triclinic CuCoInO<sub>4</sub> (P1); r2SCAN+U; mass density 6.22 g/cc; density of states at the Fermi energy 0.261 per eV per atom
tetragonal Nd<sub>2</sub>Fe<sub>3</sub>CoSi<sub>4</sub> (P4/nmm); r²SCAN; bulk elastic modulus 125 GPa
monoclinic CsFeO<sub>2</sub> (P2<sub>1</sub>); r²SCAN; formation energy from the elements -1.7 eV/atom
tetragonal Mg<sub>4</sub>BAsSe<sub>4</sub> (P4/mmm); r2SCAN+rVV10; cell volume per atom 20 Å³/atom
BaZr(BO3)2 (R-3c); r2SCAN+rVV10; cell volume per atom 13 Å³/atom; vs observed: BaZr(BO3)2 (R3c): volume 13.07 Å³/atom (diffraction)
monoclinic KCu<sub>2</sub>Cl<sub>4</sub>F (P2<sub>1</sub>/m); r²SCAN; mass density 3.18 g/cc; formation energy ΔE<sub>cp</sub> relative to the most competing phases 39 meV atom⁻¹; E<sub>coh</sub> 3.15 eV/atom
monoclinic Cu<sub>3</sub>ZnTe<sub>4</sub> (Cm), (201) facet; r2SCAN+rVV10; specific surface energy 0.5 J m-2
AlMo2(BO3)3 (P-3); r2SCAN+U; cell volume per atom 9 Å³/atom
NaHgAs (P4/nmm); HSE; calculated E<sub>g</sub> 0.0 eV
NaCl-type BaSe; r²SCAN; magnetization M 0.0 Bohr magnetons per atom
triclinic Sr<sub>8</sub>Ru<sub>4</sub>WTeO<sub>24</sub> (P-1), (001) facet; r²SCAN; specific surface energy 0.7 J m-2
tetragonal Fe<sub>2</sub>ZnGa (P4/mmm); r²SCAN; energy gain ΔE of the spin-spiral (SS) state vs. the lowest collinear state 0.0 meV per magnetic atom; magnitude of the spin-spiral wave vector q 0 ° per nm; departure from collinearity between the closest mutually rotated neighbouring moments in the spiral 0.00 deg; fractional lowering of the spin-twist energy by competing exchange 55 %
monoclinic BaCaTiF<sub>7</sub> (P2<sub>1</sub>/c); r2SCAN+U; mass density 4.10 g/cc; formation energy ΔE<sub>cp</sub> relative to the most competing phases 25 meV atom⁻¹
trigonal Hf<sub>2</sub>PNS (P3m1); r2SCAN+rVV10; formation energy from the elements -1.7 eV/atom
trigonal Co<sub>3</sub>MnTa<sub>4</sub>Te<sub>8</sub> (P3m1), double counting: fixed, bands: r2scan, kelvin: 600; r2SCAN+DMFT at 600 K with a fixed double counting; proportion of states on the magnetic ions at the poorer edge of the DMFT band gap, defined as 0 if the gap is absent or set by a broad band 0.00 %
tetragonal Hf<sub>5</sub>Zn<sub>4</sub> (I4/mmm); r²SCAN; bulk elastic modulus 122 GPa
CoAs2O4 (P42/mbc); r2SCAN+U; magnetization M 0.0 Bohr magnetons per atom
cubic PdGaAl (F-43m), (110) facet; r²SCAN; specific surface energy 1.2 J m-2
hexagonal-diamond Ge (P6<sub>3</sub>/mmc); HSEsol; calculated smallest valence-to-conduction band separation at the same k-point 0.39 eV; mass density 5.40 g/cc; formation energy ΔE<sub>cp</sub> relative to the most competing phases 16 meV atom⁻¹; vs observed: Ge (diamond, Fd-3m): density 5.3267 g/cm³ (300 K)
hexagonal U<sub>2</sub>IrZn<sub>3</sub> (P6<sub>3</sub>/mmc); r²SCAN; cell volume per atom 18 Å³/atom
Cu5FeSc6O13 (P-6m2); HSE; maximum on-site magnetic moment 3.81 μB; magnetization 0.00 T
monoclinic NiTi<sub>2</sub>NbN<sub>5</sub> (P2<sub>1</sub>); r²SCAN; maximum on-site magnetic moment 1.41 μB; magnetization 0.00 T; energy advantage of parallel spin alignment over the best alternative arrangement -36 meV per magnetic atom
NaCl-type ThN; r²SCAN; min. plasma freq. over all directions 6.70 eV; highest Drude plasma frequency along any direction 6.70 eV; plasma frequency ω<sub>p</sub> along a 6.70 eV; b-axis plasma frequency 6.70 eV; plasma frequency ω<sub>p</sub> along c 6.70 eV; r.m.s. velocity on the Fermi surface 7.54 10⁵ m/s
NO2 (Pnma); rev-vdW-DF2; cell volume per atom 13 Å³/atom; vs observed: NO2 (P21/c): volume 13.54 Å³/atom (228 K, diffraction)